First-principles data

Crystal, Space group, System, Theory, Remark, Result, measured
tetragonal platinum(II) sulfide, P42/m, -, HSE, -, calculated min. direct gap 1.349 eV, "PtS (tetragonal, B17, P42/mmc): band gap 0.64 eV (polycrystal, thermal gap, p-type)"
tetragonal bismuth oxyselenide, I4/mmm, "uniaxial ε_[100] = +1.5%, ε⊥ = 0", r²SCAN, -, calculated min. direct gap 1.576 eV, -
BaCu2SiTe4, I222, -, SCAN, -, calculated min. direct gap 0.191 eV, -
Pb3Hg2ZnTe6, Cm, -, r²SCAN, -, calculated min. direct gap 1.194 eV, -
C12H16NiO2Se8, P-1, on the lattice of C12H16NiO2S8, HISS, -, calculated min. direct gap 0.830 eV; harmonic mean of the directional hole effective masses 1.190 m0, -
monoclinic C10H4Br2N4S4, P21/c, -, HSE06+D3(BJ), -, calculated min. direct gap 1.832 eV, -
SnBi2PbO6, R3, -, HSE, -, calculated min. direct gap 3.013 eV, -
triclinic C3S8, P-1, under 6 GPa pressure, optPBE-vdW, -, calculated min. direct gap 1.372 eV, -
monoclinic InAl2P2Sb, Cm, -, HSE, -, calculated min. direct gap 1.716 eV, -
triclinic C23H25NO4, P-1, under 2 GPa pressure, mBEEF, -, calculated min. direct gap 2.131 eV, -
tetragonal Cs2PdZnBr6, I4/mmm, -, r²SCAN, -, calculated min. direct gap 1.366 eV, -
orthorhombic Ca2CdTe3, Immm, -, RS-DDH, -, calculated min. direct gap 1.906 eV, -
monoclinic C6H8N2O2Te, P21/c, -, HSE06+D3(BJ), -, calculated min. direct gap 2.693 eV; harmonic mean of the directional hole effective masses 5.079 m0, -
rhombohedral Ca3Al2S5Se, R3, -, HSE, -, calculated min. direct gap 3.053 eV, -
monoclinic ordered Rb0.5Li0.5AgSe, C2/m, -, WC, doubtful: it relaxed to a cell whose proportions differ from the given one's by over 8%, calculated min. direct gap 2.318 eV, -
rhombohedral BiTlF6, R-3, -, HSEsol, -, calculated min. direct gap 4.414 eV; harmonic mean of the directional hole effective masses 1.213 m0, -
cubic potassium hexabromotellurate, -, uniaxial [001] strain of -1%, rSCAN, -, calculated min. direct gap 2.457 eV, -
orthorhombic lead sulfide, Amm2, biaxially strained by +0.5% in the (001) plane, DFT-LDA, -, calculated min. direct gap 0.660 eV, "unstrained PbS (rocksalt, Fm-3m): smallest direct gap 0.41 eV (300 K, direct)"
rhombohedral Mg7S2Te5, R3m, -, GGA-PBEsol, -, calculated min. direct gap 1.567 eV, -
KSbBr4, C2/m, -, DD-r2SCANH, -, calculated min. direct gap 3.232 eV, -
triclinic CuBiW2O8, P1, under 10 GPa pressure, evGW0@PBEsol, -, calculated min. direct gap 1.149 eV, "CuBiW2O8 (P1) at ambient pressure: smallest direct gap 1.95 eV (powder, optical absorption)"
trigonal Mg4Zn2S3Te3, P3m1, under 3 GPa pressure, r2SCANh, -, calculated min. direct gap 2.625 eV, -
monoclinic ordered Rb0.5K0.5Cu2Cl2I, Pm, biaxially strained by +3% in the (100) plane, HSE, -, calculated min. direct gap 3.426 eV; strain energy 1.125 meV atom⁻¹; average in-plane stress (σxx + σyy)/2 (tensile > 0) 0.263 GPa, -
ScCd2TaO6, P4/mmm, -, r²SCAN, -, calculated min. direct gap 0.626 eV, -
double perovskite MgLa2GeO6, -, -, DD-PBE0, -, calculated min. direct gap 6.637 eV, -
B6Bi, R-3m, -, HSE06@PBE, -, calculated min. direct gap 1.851 eV, -
tetragonal indium nitride, P42/mnm, -, B3PW91, -, calculated min. direct gap 1.133 eV, "InN (wurtzite, P63mc): band gap 0.7 eV (298 K, approximate)"
montroydite (mercuric oxide), -, -, HSE06+D3, -, calculated min. direct gap 3.014 eV; harmonic mean of the directional hole effective masses 1.238 m0, -
monoclinic Mg3Cd2HgTe6, Cm, uniaxial [100] strain of +3%, HSE, -, calculated min. direct gap 1.719 eV; strain energy 3.664 meV atom⁻¹; uniaxial stress σ (positive in tension) 1.175 GPa, -
monoclinic C8H2F4O4, C2/m, -, HSE06+D3(BJ), -, calculated min. direct gap 5.246 eV, -
monoclinic CdSnBe2Te4, C2, -, HSE, -, calculated min. direct gap 1.348 eV; harmonic mean of the directional hole effective masses 0.333 m0; median of the energy distribution of optical transitions 3.581 eV, -
monoclinic CH7P7O4, Pc, -, HSE06+D3(BJ), -, calculated min. direct gap 2.386 eV, -